Computed values

Co3N (P6322), -2.25% biaxial strain in the (11-20) plane, other dimensions held; PBEsol+DMFT; long-time d-shell moment in the paramagnet (maximum over sites): 0.440 Bohr magnetons; largest instantaneous d-shell magnetic moment: 1.528 Bohr magnetons; mass enhancement m*/m: 1.901
Na2YbCl4 (I4/mmm); r²SCAN; atomic volume: 29.3 Å3/atom
Ni6In5Sn (R32), +1.5% shear strain between [0001] and [1-100]; r²SCAN (remark: without LO-TO splitting); highest-frequency Γ mode without LO–TO splitting: 228 cm-1
Pb3Si3Ge2 (Pmm2); r²SCAN (remark: doubtful: two programs disagree under PBEsol); unit-cell edge length a: 4.130 Å
Mo3WO12 (Pm); HSE; maximum phonon frequency at Γ (simulation cell): 1063 cm-1
Sc2Cu2S2TeSe (Cm); GGA-PBEsol; G_VRH: 32.11 GPa; E_VRH: 82.56 GPa; maximum phonon frequency at Γ (simulation cell): 311.2 cm-1; excess enthalpy over a mechanical mixture of C2/m ScCuSSe and C2/m ScCuSTe: 11.69 meV per atom; Poisson's ratio (Hill): 0.285; v_L (polycrystal): 4.595 km/s
GaGe2SbSe5 (P3m1); r²SCAN; DOS near E_F (about ±0.2 eV): 0.231 states/eV per atom
barium zirconium oxide (I4/mcm); Hartree-Fock+SOC (remark: doubtful); atomic volume: 15.1 Å3/atom [experiment: BaZrO3 (Pm-3m): volume 14.73 Å³/atom (diffraction)]
ScNiCuAl (F-43m); r²SCAN; formation energy: -0.52 eV/atom
Au2In2SnSb (P-4m2); r²SCAN; formation energy: -0.13 eV/atom
LiSrBi (P4/nmm); GGA-PBEsol; formation energy: -0.86 eV/atom
TiNbNi2Zn2 (P-3m1), at 5 GPa; r²SCAN; DOS near E_F (about ±0.2 eV): 0.400 states/eV per atom
Ag3BiTe4 (C2/m); r²SCAN; theoretical band-gap energy: 0.00 eV
Ca2MgN2 (C2/m); GGA-PBEsol; theoretical band-gap energy: 0.15 eV
Sb2S2Se (R-3m), -2.25% biaxial strain in the (0001) plane; PET-MAD-S 1.6+D3(BJ) (machine-learned potential); atomic volume: 24.5 Å3/atom
SrMg6Al2 (P4/mmm); r²SCAN; ρ(300 K): 10.7 uOhm cm